First-principles data

According to HSE06, CrFeB2 [Amm2] (remark: doubtful) has a volume per atom of 8.3 A^3/atom.
At the PBEsol level, Ag10PtAu [#69] (ε_biax = +1.5% in the (100) plane) shows a volume per atom of 16.7 A^3/atom.
At the PBEsol level, Li2AcAlSe3S [#8] shows a volume per atom of 22.4 A^3/atom.
At the SevenNet-l3i5 (machine-learned potential) level, In2Ga3As5 [#119] shows a volume per atom of 26.1 A^3/atom.
According to r2SCAN, CsLiOsO4 [#82] has a volume per atom of 21.3 A^3/atom.
At the r2SCAN level, vacancy-ordered double perovskite Cs2HfBr6 [#225] shows a volume per atom of 36.7 A^3/atom.
At the r2SCAN level, VWRhPt [#47] shows a volume per atom of 14.3 A^3/atom.
At the PET-OMat-S (machine-learned potential) level, zinc-blende InSb shows a volume per atom of 36.5 A^3/atom. In the lab, InSb (F-43m) shows a volume of 33.98 Å³/atom (diffraction).